crystal  symmetry  method  V/N [Å³/atom]  experimental value
CuZr2Sb3  P-4m2  PET-OMAD-S (machine-learned potential)  21.4  volume = 22.51 Å³/atom (diffraction)
tetragonal HfSnSi2O8  I-4, tetragonal  r2SCAN meta-GGA  9.7  -
rhombohedral Hg2STe  R3m, rhombohedral  Stillinger-Weber (force field)  29.0  -
CsCl-type MgRh  Pm-3m, cubic  MACE-MPA-0 (machine-learned potential)  15.4  volume = 14.88 Å³/atom (diffraction)
tetragonal ZnCdO2  P4/mmm, tetragonal  optB88-vdW  11.8  -
hexagonal CaAgP  P-62m, hexagonal  DFT (PBEsol)  19.1  volume = 19.93 Å³/atom (diffraction)
cubic Al4As3P  P-43m, cubic  GFN1-xTB (tight binding)  21.5  -
monoclinic TiGeN2O  Cc, monoclinic  DFT (PBEsol)  15.5  -
kagome iron germanide  -  DFT (PBE)  14.5  FeGe (P213): volume = 12.89 Å³/atom (diffraction)
tetragonal Al3GaSe4  I-42m, tetragonal  PET-OMat-S (machine-learned potential)  23.7  -
rhombohedral NaLiTaNbO6  R3, rhombohedral  RPBE  12.9  -
monoclinic In2Ga4SeS5  Cm, monoclinic  SevenNet-l3i5+D3(BJ) (machine-learned potential)  23.8  -
Na3LiAgCl3Br2  Imm2  DFT (PBEsol)  21.9  -
tetragonal Cd2SSe  P-4m2, tetragonal  Stillinger-Weber (force field)  26.2  -
CuAu-ordered Ga2SbAs  P-4m2, tetragonal  PET-MAD-S 1.6 (machine-learned potential)  25.8  -
Cd4Te3S  P-43m  Stillinger-Weber (force field)  31.5  -